{"compound": "copper tantalum selenide (Cu3TaSe4)", "space_group": "#215", "method": "GW (G₀W₀@PBE)", "calculated band gap [eV]": 0.79, "expt.": "band gap = 2.35 eV"}
{"compound": "Ta2W2Cu intermetallic", "space_group": "#139", "method": "PBEsol+SOC", "density of states within about 0.2 eV of the Fermi level [states/eV per atom]": 0.646}